We ran r2SCAN+rVV10 on As₇In₈Sb (F-43m) and found that its shear modulus μ is 27.2 GPa, its Young's modulus is 70.5 GPa, its ν is 0.30, its ρ is 5.62 g/cm^3, its bulk modulus B is 57.6 GPa and its universal anisotropy index A^U is 0.68.
We ran r2SCAN+rVV10 on AgCs₂NbS₄ (Fddd) and found that its shear modulus μ is 7.8 GPa, its Young's modulus is 20.5 GPa, its ν is 0.32, its ρ is 3.89 g/cm^3, its bulk modulus B is 17.9 GPa and its universal anisotropy index A^U is 3.3.
When S₅Tl₂ (P2₁2₁2₁) is calculated with r2SCAN+rVV10, the shear modulus μ is 7.9 GPa, the Young's modulus is 20.8 GPa, the ν is 0.32, the ρ is 5.25 g/cm^3, the bulk modulus B is 19.7 GPa and the universal anisotropy index A^U is 0.26. When it is measured, the density is 5.19 g/cm³ (orthorhombic).
We ran r2SCAN+rVV10 on H₄KLiN₂ (Pnma) and found that its shear modulus μ is 14.8 GPa, its Young's modulus is 37.6 GPa, its ν is 0.27, its ρ is 1.72 g/cm^3, its bulk modulus B is 26.8 GPa and its universal anisotropy index A^U is 0.59.
When Ca₅GaGe₂ (I4/mcm) is calculated with DFT-r2SCAN, the shear modulus μ is 25.7 GPa, the Young's modulus is 62.9 GPa, the ν is 0.22, the ρ is 3.06 g/cm^3, the bulk modulus B is 37.1 GPa and the universal anisotropy index A^U is 0.40.
When Al₂S₂Se (C2/m) is calculated with r2SCAN+rVV10, the shear modulus μ is 20.3 GPa, the Young's modulus is 50.8 GPa, the ν is 0.25, the ρ is 3.08 g/cm^3, the bulk modulus B is 23.4 GPa and the universal anisotropy index A^U is 7.7.
We ran DFT-r2SCAN on Mg₂RhZn₃ (R-3m) and found that its shear modulus μ is 55.1 GPa, its Young's modulus is 140 GPa, its ν is 0.27, its ρ is 6.15 g/cm^3, its bulk modulus B is 101 GPa and its universal anisotropy index A^U is 0.29.
When NbV3Mo (C2/m) is calculated with DFT-r2SCAN, the shear modulus μ is 38.3 GPa, the Young's modulus is 107 GPa, the ν is 0.39, the ρ is 7.69 g/cm^3, the bulk modulus B is 167 GPa and the universal anisotropy index A^U is 1.6.
We ran r2SCAN+rVV10 on AlCu₂InTe₄ (I-4) and found that its shear modulus μ is 24.0 GPa, its Young's modulus is 62.8 GPa, its ν is 0.31, its ρ is 5.70 g/cm^3, its bulk modulus B is 55.3 GPa and its universal anisotropy index A^U is 0.74.
We ran r2SCAN+rVV10 on BeTe (R-3m) and found that its shear modulus μ is 18.6 GPa, its Young's modulus is 46.0 GPa, its ν is 0.24, its ρ is 4.82 g/cm^3, its bulk modulus B is 22.4 GPa and its universal anisotropy index A^U is 6.2. As measured, BeTe (F-43m) has a density of 5.09 g/cm³. As measured, BeTe (zinc blende (B3), F-43m) has a bulk modulus of 66.8 GPa (powder, 300 K).
When Na4Ga3Ge3O12Br (P-43n) is calculated with DFT-r2SCAN, the shear modulus μ is 20.5 GPa, the Young's modulus is 54.8 GPa, the ν is 0.34, the ρ is 3.40 g/cm^3, the bulk modulus B is 56.6 GPa and the universal anisotropy index A^U is 0.50.
When orthorhombic CoLa₂O₄ is calculated with r2SCAN+U, the shear modulus μ is 62.4 GPa, the Young's modulus is 162 GPa, the ν is 0.30, the ρ is 6.83 g/cm^3, the bulk modulus B is 133 GPa and the universal anisotropy index A^U is 0.22.
When Sc3Ag3Ge2Si (P-62m) is calculated with DFT-r2SCAN, the shear modulus μ is 64.2 GPa, the Young's modulus is 160 GPa, the ν is 0.25, the ρ is 6.45 g/cm^3, the bulk modulus B is 105 GPa and the universal anisotropy index A^U is 0.05.
When C₁₀H₁₆N₂O₈ (P-1) is calculated with r2SCAN+rVV10, the shear modulus μ is 7.9 GPa, the Young's modulus is 21.1 GPa, the ν is 0.34, the ρ is 1.63 g/cm^3, the bulk modulus B is 19.3 GPa and the universal anisotropy index A^U is 3.1.
We ran DFT-r2SCAN on Y2IrGe2 (C2/m) and found that its shear modulus μ is 58.5 GPa, its Young's modulus is 148 GPa, its ν is 0.27, its ρ is 8.26 g/cm^3, its bulk modulus B is 105 GPa and its universal anisotropy index A^U is 0.17.
We ran DFT-r2SCAN on Fe₃Si₂Ti (P-3m1) and found that its shear modulus μ is 169 GPa, its Young's modulus is 416 GPa, its ν is 0.23, its ρ is 6.91 g/cm^3, its bulk modulus B is 258 GPa and its universal anisotropy index A^U is 0.02.
When PS₂Se₂Y (P-1) is calculated with r2SCAN+rVV10, the shear modulus μ is 12.3 GPa, the Young's modulus is 31.0 GPa, the ν is 0.26, the ρ is 3.71 g/cm^3, the bulk modulus B is 18.0 GPa and the universal anisotropy index A^U is 3.0.
When BaSb₂Sc₂ (I4/mmm) is calculated with r2SCAN+rVV10, the shear modulus μ is 20.7 GPa, the Young's modulus is 53.1 GPa, the ν is 0.28, the ρ is 5.05 g/cm^3, the bulk modulus B is 40.2 GPa and the universal anisotropy index A^U is 0.09.
When In₃La₂Mg₂ (Cmcm) is calculated with DFT-r2SCAN, the shear modulus μ is 37.9 GPa, the Young's modulus is 91.3 GPa, the ν is 0.21, the ρ is 5.66 g/cm^3, the bulk modulus B is 51.7 GPa and the universal anisotropy index A^U is 0.22.
We ran DFT-r2SCAN on Ir₂S₃ (R-3c) and found that its shear modulus μ is 97.6 GPa, its Young's modulus is 248 GPa, its ν is 0.27, its ρ is 9.74 g/cm^3, its bulk modulus B is 179 GPa and its universal anisotropy index A^U is 0.59. When Ir2S3 (Pbcn) is measured, the density is 10.2 g/cm³.
We ran r2SCAN+rVV10 on La3AuSiSe7 (P63) and found that its shear modulus μ is 31.2 GPa, its Young's modulus is 79.9 GPa, its ν is 0.28, its ρ is 6.44 g/cm^3, its bulk modulus B is 60.4 GPa and its universal anisotropy index A^U is 0.02.
We ran DFT-r2SCAN on Al₄Cu₄La₃ (I-43m) and found that its shear modulus μ is 30.2 GPa, its Young's modulus is 80.1 GPa, its ν is 0.32, its ρ is 5.68 g/cm^3, its bulk modulus B is 76.1 GPa and its universal anisotropy index A^U is 0.72.
When Sc4O (Pm-3m) is calculated with DFT-r2SCAN, the shear modulus μ is 50.5 GPa, the Young's modulus is 126 GPa, the ν is 0.25, the ρ is 3.41 g/cm^3, the bulk modulus B is 83.7 GPa and the universal anisotropy index A^U is 1.2.
When CdI2-type Br₂Co is calculated with r2SCAN+U+rVV10, the shear modulus μ is 13.4 GPa, the Young's modulus is 34.3 GPa, the ν is 0.28, the ρ is 4.90 g/cm^3, the bulk modulus B is 21.7 GPa and the universal anisotropy index A^U is 2.9. In experiments on it, the density is 4.91 g/cm³ (hexagonal, 298 K) and the bulk modulus is 24.9 GPa.
When F₅SrV (C2/c) is calculated with r2SCAN+U, the shear modulus μ is 25.0 GPa, the Young's modulus is 67.1 GPa, the ν is 0.34, the ρ is 3.44 g/cm^3, the bulk modulus B is 70.2 GPa and the universal anisotropy index A^U is 8.1.
When Sr3Rh7Cu2 (R-3m) is calculated with DFT-r2SCAN, the shear modulus μ is 47.5 GPa, the Young's modulus is 127 GPa, the ν is 0.33, the ρ is 8.63 g/cm^3, the bulk modulus B is 126 GPa and the universal anisotropy index A^U is 0.13.
When LaY2ZrN4 (P2/m) is calculated with DFT-r2SCAN, the shear modulus μ is 118 GPa, the Young's modulus is 290 GPa, the ν is 0.23, the ρ is 6.51 g/cm^3, the bulk modulus B is 177 GPa and the universal anisotropy index A^U is 0.02.
When C₁₀H₁₀CuN₆O₆ (P-1) is calculated with r2SCAN+rVV10, the shear modulus μ is 9.4 GPa, the Young's modulus is 24.2 GPa, the ν is 0.29, the ρ is 1.80 g/cm^3, the bulk modulus B is 12.9 GPa and the universal anisotropy index A^U is 12.
We ran DFT-r2SCAN on Fe2Rh2Pt5 (Fmmm) and found that its shear modulus μ is 97.5 GPa, its Young's modulus is 258 GPa, its ν is 0.32, its ρ is 16.5 g/cm^3, its bulk modulus B is 243 GPa and its universal anisotropy index A^U is 0.52.
When Ti2ZnC (P63/mmc) is calculated with DFT-r2SCAN, the shear modulus μ is 75.3 GPa, the Young's modulus is 190 GPa, the ν is 0.26, the ρ is 5.25 g/cm^3, the bulk modulus B is 131 GPa and the universal anisotropy index A^U is 0.88.
We ran DFT-r2SCAN on Mn2Pd4InSn (R-3m) and found that its shear modulus μ is 36.5 GPa, its Young's modulus is 101 GPa, its ν is 0.38, its ρ is 9.82 g/cm^3, its bulk modulus B is 139 GPa and its universal anisotropy index A^U is 5.2.
We ran DFT-r2SCAN on InMoNb₆ (Pm-3) and found that its shear modulus μ is 66.5 GPa, its Young's modulus is 178 GPa, its ν is 0.34, its ρ is 8.81 g/cm^3, its bulk modulus B is 181 GPa and its universal anisotropy index A^U is 0.32.